First-principles data

vdW-DF3-opt1 run on monoclinic C7H4I2O (P2_1) finished: volume = 14.2 Å³ per atom
optB88-vdW run on monoclinic ordered Zr0.5Ti0.5S2 (P2/m), +1.5% isotropic strain within the (100) plane finished: volume = 21.8 Å³ per atom
PBEsol run on LaGaN2 (P3121) finished: volume = 14.9 Å³ per atom
r2SCAN run on langasite-type Ga5La3O14Sn, -1% isotropic strain within the (0001) plane finished: volume = 13.2 Å³ per atom; vs experiment: unstrained Ga5La3O14Sn (P321): volume = 13.19 Å³/atom (diffraction)